Computed values

Task: estimate the HISS result for ζ′-Au5Sn.
Answer: atomic volume 18.3 Å³ per atom
Measurements on Au5Sn (R32) find a volume of 17.88 Å³/atom (diffraction).

Q: What does r²SCAN+SOC give for calcium substituting for magnesium (next to 1 Mg, 9 Ni, 3 Rh and 3 Y) in monoclinic Mg3YRhNi7 (Cm) (substituted fraction x = 1/9)?
A: The DOS within ~0.4 eV of E_F is 0.885 states/eV per atom.